First-principles data

According to r²SCAN+rVV10, Pb4F4I3Br [I4mm, no. 107] (remark: without LO-TO splitting) has an ω_max(Γ) of 274 cm^-1.

According to PET-OMAD-S (machine-learned potential), BaS (barium sulfide) [P6_3/mmc, no. 194] (remark: without LO-TO splitting) has an ω_max(Γ) of 243 cm^-1. As measured, BaS (Fm-3m) has a highest zone-centre phonon of 150 cm⁻¹ (infrared reflection TO mode).

At the r²SCAN level, InAlWO6 (indium aluminum tungsten oxide) [P-31c, no. 163] (biaxially strained by +2% in the (0001) plane) (remark: without LO-TO splitting) shows an ω_max(Γ) of 808 cm^-1.

According to HSE, intermetallic Co7Cu [Fm-3m, no. 225] (remark: without LO-TO splitting) has an ω_max(Γ) of 286 cm^-1.

According to PET-OMat-S (machine-learned potential), Ti3MoRu2 [P4/mmm] (remark: without LO-TO splitting) has an ω_max(Γ) of 332 cm^-1.

According to GGA-PBEsol, AcAgOSe [P4/nmm, no. 129] (remark: without LO-TO splitting) has an ω_max(Γ) of 417 cm^-1.

At the r²SCAN level, Cd2ZnO3 (cadmium zinc oxide) [Cc, no. 9] (at 5 GPa) (remark: without LO-TO splitting) shows an ω_max(Γ) of 551 cm^-1.

According to GGA-PBEsol, WCoIrRh [I-4m2] (remark: without LO-TO splitting) has an ω_max(Γ) of 234 cm^-1.

At the PET-MAD-S 1.6 (machine-learned potential) level, Mo2N [P-31m] (on the lattice of Ta2N) (remark: without LO-TO splitting) shows an ω_max(Γ) of 581 cm^-1.

At the r²SCAN level, ilmenite-type ZnSiO3 [R-3, no. 148] (at 5 GPa) (remark: without LO-TO splitting) shows an ω_max(Γ) of 812 cm^-1.

At the r²SCAN level, CuAuZnGeS4 [I-4, no. 82] (remark: without LO-TO splitting) shows an ω_max(Γ) of 350 cm^-1.

According to PET-OMAD-S (machine-learned potential), Lu2TaNbSe8 (lutetium tantalum niobium selenide) [C2, no. 5] (remark: without LO-TO splitting) has an ω_max(Γ) of 264 cm^-1.

At the PET-OMAD-S (machine-learned potential) level, In2Ga2As3Sb [P3m1, no. 156] (remark: without LO-TO splitting) shows an ω_max(Γ) of 241 cm^-1.

According to GGA-PBEsol, BaYCuSe3 (barium yttrium copper selenide) [Cmcm, no. 63] ((001) in-plane biaxial strain of -3%, no out-of-plane cell relaxation) (remark: without LO-TO splitting) has an ω_max(Γ) of 217 cm^-1.

According to r²SCAN, RbLiI2O6 [Pm] (remark: without LO-TO splitting) has an ω_max(Γ) of 820 cm^-1.

According to EAM (force field), intermetallic ZrTi2W [P4/mmm, no. 123] (remark: without LO-TO splitting) has an ω_max(Γ) of 252 cm^-1.

According to PET-OMat-S (machine-learned potential), InNi2Si2 (indium nickel silicide) [I4/mmm, no. 139] (remark: without LO-TO splitting) has an ω_max(Γ) of 447 cm^-1.

At the MACE-MPA-0 (machine-learned potential) level, spinel CdIn2O4 [Fd-3m, no. 227] ((111) in-plane biaxial strain of +2.4%, no out-of-plane cell relaxation) (remark: without LO-TO splitting) shows an ω_max(Γ) of 532 cm^-1.

According to PET-MAD-S 1.6 (machine-learned potential), CuAg2Sn [I4/mmm] (remark: without LO-TO splitting) has an ω_max(Γ) of 158 cm^-1.

According to PET-MAD-S 1.6 (machine-learned potential), Rb2ZnCl4 (rubidium zinc chloride) [I4/mmm, no. 139] (remark: without LO-TO splitting) has an ω_max(Γ) of 222 cm^-1.

According to PET-MAD-S 1.6 (machine-learned potential), intermetallic Y4Au3Li [P4/mmm, no. 123] (remark: without LO-TO splitting) has an ω_max(Γ) of 337 cm^-1.

At the r²SCAN level, GeSn3O8 [Pmmm] (remark: without LO-TO splitting) shows an ω_max(Γ) of 824 cm^-1.

According to GGA-PBEsol, ZrPdGe [P-6m2] (remark: without LO-TO splitting) has an ω_max(Γ) of 242 cm^-1.

At the PET-OMat-S (machine-learned potential) level, YPd2Ge2 (yttrium palladium germanide) [I4/mmm, no. 139] (remark: without LO-TO splitting) shows an ω_max(Γ) of 256 cm^-1.